CeInOS2 (P4/nmm): calculated and measured properties

Volume
- calculated, r²SCAN: 19.94 Å³/atom
- expt.: 20.07 Å³/atom (150 K, diffraction)
- expt.: 20.14 Å³/atom (300 K, diffraction)